First-principles data

* CsLiCrO4 (No. 14): DFT-r2SCAN elastic constant (C11) 51.3 GPa, elastic constant (C12) 22.7 GPa, elastic constant (C13) 20.5 GPa, elastic constant (C22) 34.6 GPa, elastic constant (C23) 25.1 GPa, elastic constant (C33) 50.7 GPa
* Ti3Nb2MoB4 (Amm2): DFT-r2SCAN colour CIELAB (L*) 79, colour CIELAB (a*) -1, colour CIELAB (b*) 4, colour CIELAB (C*) 5
* Li4CaP2 (No. 166): DFT-r2SCAN electrons per atom (filled shells, P 3p) 5.0, band centre from the valence band top (filled shells, P 3p) -1.61 eV
* TiNiSb (F-43m): DFT-r2SCAN states at the Fermi level per eV per atom of its element (Ti 3d) 1.47, states at the Fermi level per eV per atom of its element (Ni 3d) 0.50, states at the Fermi level per eV per atom of its element (Sb 5s) 0.009, states at the Fermi level per eV per atom of its element (Sb 5p) 0.14
* La3Au4Ge4 (No. 12): DFT-r2SCAN energy of formation -0.83 eV/atom
* SrAlB3O6F2 (No. 14): DFT-r2SCAN electron density of states mass 0.59 m_e, effective density of conduction states at 300 K 1.1e+19 per cm³, distance to the next conduction band 0.65 eV, hole mass 32 m_e, hole density of states mass 23 m_e, effective density of valence states at 300 K 2.8e+21 per cm³
* La2AsTe (P4/mmm): r²SCAN+rVV10 mean Bader charge (La) 1.59 e, mean Bader charge (As) -1.76 e, mean Bader charge (Te) -1.41 e
* YPt2ZnAl (No. 119): DFT-r2SCAN elastic constant (C11) 146 GPa, elastic constant (C12) 113 GPa, elastic constant (C13) 125 GPa, elastic constant (C33) 200 GPa, elastic constant (C44) 39.3 GPa, elastic constant (C66) 42.3 GPa
* CsLa2AgSe4 (No. 63): r²SCAN+rVV10 nearest neighbours (Ag–Se) 2.63 Å, nearest neighbours (La–Se) 2.99 Å, nearest neighbours (Cs–Se) 3.47 Å
* Zr2(PO4)2(SO4) (No. 9): DFT-r2SCAN mean Bader charge (Zr) 2.83 e, mean Bader charge (P) 3.92 e, mean Bader charge (S) 4.18 e, mean Bader charge (O) -1.47 e
* LuMn4Al8 (No. 139): DFT-r2SCAN resistivity times mean free path along worst axis 36.9 ×10⁻¹⁶ Ω m²
* NaRuF5 (No. 15): DFT-HSE06 calculated least direct gap 2.77 eV
* Y2Fe3Ni (No. 166): DFT-r2SCAN width of hyperbolic range 0.00 eV, mean interband ε2 from 800 to 2500 nm 42
* Na2SO4·8H2O (No. 2): r²SCAN+rVV10 elastic constant (C11) 48.1 GPa, elastic constant (C12) 23.6 GPa, elastic constant (C13) 21.1 GPa, elastic constant (C22) 49.8 GPa, elastic constant (C23) 22.7 GPa, elastic constant (C33) 47.5 GPa
* C12H9BrN2 (No. 2): r²SCAN+rVV10 volume 10.3 Å³/atom; vs measured: volume = 11.11 Å³/atom (293 K, diffraction)
* Y3Cu4Ge2Si2 (Immm): DFT-r2SCAN energy of formation -0.69 eV/atom
* La5Zn2Ge (I4/mcm): DFT-r2SCAN nearest neighbours (Zn–Zn) 2.58 Å, nearest neighbours (La–Zn) 3.15 Å, nearest neighbours (La–Ge) 3.27 Å
* NiAu2GeO4 (No. 10): DFT-HSE06 calculated least direct gap 1.06 eV
* CaMgAsCl (No. 166): r²SCAN+rVV10 shifted to the HSE06 gap refractive index at 589 nm (across c) 2.52, refractive index at 589 nm (along c) 2.46
* La4CNCl2 (No. 10): DFT-r2SCAN states at the Fermi level per eV per atom of its element (La 5d) 0.53, states at the Fermi level per eV per atom of its element (La 4f) 0.073, states at the Fermi level per eV per atom of its element (C 2p) 0.054, states at the Fermi level per eV per atom of its element (N 2p) 0.021, states at the Fermi level per eV per atom of its element (Cl 3p) 0.020
* Rb3LaTb2Se6 (No. 12): r²SCAN+rVV10 shifted to the HSE06 gap (remark: 4f levels left out) onset of direct absorption at 1 per μm 3.36 eV, calculated onset above band gap 0.56 eV, onset of direct absorption at 10 per μm 3.49 eV, direct absorption at 589 nm 0.00 per μm, efficiency of an ideal solar cell 0.5 μm thick by direct absorption 1.7 %
* Ti6NS2 (No. 12): DFT-r2SCAN states at the Fermi level 0.63 per eV per atom
* CuTi16S32 (R3m): DFT-r2SCAN field gradient Vzz (Cu) 0.42 ×10²¹ V/m², field gradient's asymmetry (Cu) 0.00, quadrupole coupling size (Cu) 2.24 MHz, highest NQR line (Cu) 1.12 MHz
* SrRhZn (No. 62): DFT-r2SCAN states at the Fermi level per eV per atom of its element (Sr 4d) 0.39, states at the Fermi level per eV per atom of its element (Rh 4d) 0.43, states at the Fermi level per eV per atom of its element (Zn 3d) 0.011
* C14H12ClCoN11 (P21): r²SCAN+rVV10 shifted to the HSE06 gap onset of direct absorption at 1 per μm 4.75 eV, calculated onset above band gap 0.68 eV, onset of direct absorption at 10 per μm 4.81 eV, direct absorption at 589 nm 0.00 per μm, efficiency of an ideal solar cell 0.5 μm thick by direct absorption 0.0 %
* K2CeCu2S4 (No. 12): DFT-r2SCAN mean Bader basin volume (K) 21.1 Å³, mean Bader basin volume (Ce) 18.2 Å³, mean Bader basin volume (Cu) 13.2 Å³, mean Bader basin volume (S) 29.0 Å³
* Ti4NbRh3 (No. 123): DFT-r2SCAN plasma frequency 3.95 eV, rms Fermi velocity 3.09 ×10⁵ m/s, resistivity times mean free path 10.6 ×10⁻¹⁶ Ω m², lowest plasma frequency 2.33 eV, highest plasma frequency 4.55 eV, resistivity times mean free path along best axis 8.13 ×10⁻¹⁶ Ω m²
* Au3ZnGa2 (No. 59): DFT-r2SCAN field gradient Vzz (Zn) -5.57 ×10²¹ V/m², field gradient's asymmetry (Zn) 0.03, quadrupole coupling size (Zn) 16.4 MHz, highest NQR line (Zn) 4.93 MHz, field gradient Vzz (Ga) -8.23 ×10²¹ V/m², field gradient's asymmetry (Ga) 0.03
* Na4ThW4O16 (No. 88): DFT-r2SCAN electron mass (in the ab plane) 4.9 m_e, electron mass (along c) 12 m_e
* Pd3Zn2Al (No. 65): DFT-r2SCAN energy of formation -0.70 eV/atom
* Ni5Cu6Zn (No. 65): DFT-r2SCAN states at the Fermi level 0.37 per eV per atom
* perovskite CaIrO3: DFT-r2SCAN electrons per atom (filled shells, Ir 5d) 6.8, band centre from the Fermi level (filled shells, Ir 5d) -3.58 eV, electrons per atom (filled shells, O 2p) 5.0, band centre from the Fermi level (filled shells, O 2p) -4.31 eV